Calculated properties

[HSEsol] orthorhombic ZnSb (Pbca): elastic modulus C33 = 106 GPa, elastic modulus C44 = 23.5 GPa, elastic modulus C66 = 39.7 GPa
[r²SCANh] rhodochrosite (MnCO3) (R-3c): elastic modulus C33 = 130 GPa, elastic modulus C44 = 44.2 GPa, elastic modulus C66 = 64.1 GPa; vs expt.: C33 133 GPa (Brillouin scattering), C44 44.5 GPa (Brillouin scattering), C66 66 GPa (Brillouin scattering)
[optB88-vdW] rutile MnF2 (P42/mnm): elastic modulus C33 = 157 GPa, elastic modulus C44 = 25.9 GPa, elastic modulus C66 = 66.7 GPa; vs expt.: C33 165.3 GPa (295 K, average of earlier room-temperature measurements), C44 30.9 GPa (rutile, single crystal, resonance frequency), C66 69.4 GPa (rutile, single crystal, resonance frequency)
[vdW-DF3-opt2] RhAs3 (Im-3): elastic modulus C33 = 230 GPa, elastic modulus C44 = 70.9 GPa, elastic modulus C66 = 70.9 GPa
[HSEsol] chalcopyrite ZnSiP2: elastic modulus C33 = 151 GPa, elastic modulus C44 = 76.8 GPa, elastic modulus C66 = 74.6 GPa
[vdW-DF3-opt2] CoSb3 (Im-3): elastic modulus C33 = 190 GPa, elastic modulus C44 = 50.7 GPa, elastic modulus C66 = 50.7 GPa
[BLYP] rock-salt HfC (Fm-3m): elastic modulus C33 = 451 GPa, elastic modulus C44 = 169 GPa, elastic modulus C66 = 169 GPa; vs expt.: C44 180 GPa
[vdW-DF-cx] perovskite KMgF3 (Pm-3m): elastic modulus C33 = 130 GPa, elastic modulus C44 = 46.0 GPa, elastic modulus C66 = 46.0 GPa; vs expt.: C44 49.83 GPa
[BLYP] ferroelectric LiNbO3 (R3c): elastic modulus C33 = 206 GPa, elastic modulus C44 = 43.1 GPa, elastic modulus C66 = 58.5 GPa; vs expt.: C33 241.18 GPa (single crystal, constant electric field, ultrasonic), C44 60 GPa (single crystal), C66 72.8 GPa (single crystal)
[revPBE] H-phase Ti2AlN: elastic modulus C33 = 279 GPa, elastic modulus C44 = 122 GPa, elastic modulus C66 = 118 GPa
[B3LYP] K2Ca(CO3)2 (R-3m): elastic modulus C33 = 47.2 GPa, elastic modulus C44 = 13.6 GPa, elastic modulus C66 = 39.6 GPa
[revPBE] A15 Cr3Si: elastic modulus C33 = 465 GPa, elastic modulus C44 = 139 GPa, elastic modulus C66 = 139 GPa; vs expt.: C44 128.7 GPa (single crystal, ultrasonic wave speeds)
[vdW-DF2] chalcopyrite CuGaTe2: elastic modulus C33 = 51.8 GPa, elastic modulus C44 = 25.7 GPa, elastic modulus C66 = 25.9 GPa
[AM05] B2 TmZn: elastic modulus C33 = 100 GPa, elastic modulus C44 = 52.3 GPa, elastic modulus C66 = 52.3 GPa; vs expt.: C44 52.2 GPa (300 K)
[DFT (PBEsol)] tetragonal WSi2 (I4/mmm): elastic modulus C33 = 564 GPa, elastic modulus C44 = 211 GPa, elastic modulus C66 = 213 GPa; vs expt.: C33 552.3 GPa, C44 211.6 GPa, C66 217.5 GPa
[vdW-DF2] body-centered tetragonal In: elastic modulus C33 = 19.6 GPa, elastic modulus C44 = 1.2 GPa, elastic modulus C66 = 1.9 GPa; vs expt.: C33 44.4 GPa (single crystal, 293 K), C44 6.6 GPa (tetragonal), C66 12 GPa (tetragonal, In type)